Computed values

The (001) surface of ScNiP (Pnma) (10.5 Å film) was studied in HSE06, where its electronic density of states near the Fermi level (within about 0.2 eV) equals 0.319 states/eV per atom.
Ca<sub>3</sub>Ga<sub>3</sub>Ge<sub>2</sub>Pd (P-62m) was studied in MACE-MPA-0 (machine-learned potential), where its Voigt–Reuss–Hill shear modulus equals 30.86 GPa, its Young's modulus (Voigt–Reuss–Hill average) equals 77.62 GPa, its second-order elastic constant C<sub>11</sub> equals 78.78 GPa, its second-order elastic constant C<sub>12</sub> equals 36.00 GPa, its second-order elastic constant C<sub>13</sub> equals 35.51 GPa and its second-order elastic constant C<sub>33</sub> equals 115.0 GPa.
Substitutional Ni on the Rh site (NiRh) (next to 4 Mg, 6 Rh and 4 Ti) in MgRh<sub>3</sub>Ti<sub>2</sub> (P4/mmm) (1 in 12) was studied in r2SCAN, where its electronic density of states near the Fermi level (within about 0.4 eV) equals 0.780 states/eV per atom.
Ga<sub>2</sub>SSi (I-42d) was studied in PBEsol (remark: without LO-TO splitting), where its ω<sub>max</sub>(Γ) equals 402 cm^-1.
Substitutional Cd on the Mg site (CdMg) in BMg<sub>2</sub>Pt<sub>6</sub> (Fm-3m) (1 in 8) was studied in PBEsol, where its energy of substitution equals 1.43 eV.
Within PBEsol, the MoNi<sub>8</sub> (100) surface (I4/mmm) (14.9 Å film) is found to have a mean nearest-neighbor separation of 2.437 Å, a slab thickness between the outermost nuclei of 13.50 Å and a shortest interatomic distance of 2.353 Å.
Within r2SCAN+rVV10, Li substituting for Mn in MnAlF5 (Cmcm) (1 in 6) is found to have a total magnetization of the cell of 24 μ_B and a largest local magnetic moment (spin contribution) of 4.254 μ_B.
Within HSE06, a neutral Ir vacancy (4-fold site) in Ca2Ir3PdGe4 (P-4m2) (30-atom cell, from the pure elements) (remark: doubtful: it includes the strain energy of another functional's geometry) is found to have a defect formation enthalpy ΔH<sub>f</sub> of 1.45 eV.
AlMg<sub>2</sub>NaS<sub>4</sub> (I-42m) was studied in WC (remark: doubtful: it includes the strain energy of another functional's geometry), where its enthalpy of formation equals -1.33 eV per atom.
Within PBEsol, the BiCuYb (10-10) surface (P6<sub>3</sub>mc) (15.9 Å film) is found to have a vacuum work function of 4.20 eV.
CGe<sub>2</sub>Si<sub>3</sub>Sn<sub>2</sub> (Pm) was studied in r2SCAN, where its atomic volume equals 21.2 A^3/atom.
Within PBEsol, a (100) surface slab of BaCoSi<sub>2</sub> (about 10 Å thick (on the ordered crystal's own axes), with La for the outermost Ba) is found to have a vacuum work function of 3.72 eV.
BaCuCrTeS2 (P21/m) was studied in MS-PBEl (remark: doubtful: it includes the strain energy of another functional's geometry), where its enthalpy of formation equals -0.96 eV per atom.
Neutral La on the Sc site (LaSc) in LaO<sub>3</sub>Sc (P2<sub>1</sub>/m) (30-atom cell, from the pure elements) was studied in SevenNet-0+D3(BJ) (machine-learned potential), where its defect formation enthalpy ΔH<sub>f</sub> equals 0.92 eV.
BiGdO<sub>3</sub> (Cm) was studied in DD-RSH-CAM, where its calculated widest band gap in the vicinity of the Fermi level equals 4.773 eV, its calculated E<sub>gap</sub> (HOMO-LUMO) equals 4.773 eV and its largest local magnetic moment (spin contribution) equals 6.972 μ_B. In experiments on BiGdO3 (fluorite-type cubic, Fm-3m), the band gap is 2.25 eV (powder, UV-Vis diffuse reflectance).
Substitutional Rh on the W site (RhW) in wolframite-type MgO<sub>4</sub>W (P2/c) (1 in 8) was studied in PBEsol (remark: doubtful: two programs disagree under PBEsol), where its energy of substitution equals 8.05 eV.
Within PBEsol, the Al<sub>2</sub>LaMgPt<sub>2</sub> (11-20) surface (P-3m1) (8.8 Å film) is found to have an electronic density of states near the Fermi level (within about 0.2 eV) of 0.580 states/eV per atom.
Mg<sub>2</sub>MnPd<sub>3</sub> (P-3m1) was studied in PBEsol (remark: not the ground state), where its second-order elastic constant C<sub>44</sub> equals 14.94 GPa and its largest local magnetic moment (spin contribution) equals 3.944 μ_B.
Within LDA, the Hf<sub>3</sub>NZr<sub>6</sub> (010) surface (Cmc2<sub>1</sub>) (8.4 Å film) (remark: doubtful: it includes the strain energy of another functional's geometry) is found to have an E<sub>surf</sub> of 1.92 J m⁻².
A neutral Pd-on-Sn antisite (site 2 of 2) in TiPd12Sn3 (P4/mmm) (32-atom cell) was studied in optB88-vdW, where its electronic density of states near the Fermi level (within about 0.4 eV) equals 0.583 states/eV per atom.
the AlCu<sub>2</sub>FeO<sub>4</sub> (11-20) surface (P-3m1) (5.6 Å film) was studied in HSE06, where its ionization potential equals 5.43 eV.
Within HSEsol, a neutral Ta vacancy in TaPt2S3Se3 (P3m1) (36-atom cell) is found to have an electronic density of states near the Fermi level (within about 0.4 eV) of 0.189 states/eV per atom.
the Sc<sub>2</sub>SiTe (10-10) surface (R-3m) (5.7 Å film) was studied in PBEsol, where its vacuum work function equals 3.40 eV.
A 2D sheet of IO<sub>2</sub>Ta (Cmcm) (2 layers) was studied in HSE06+D3, where its electron affinity equals 4.57 eV.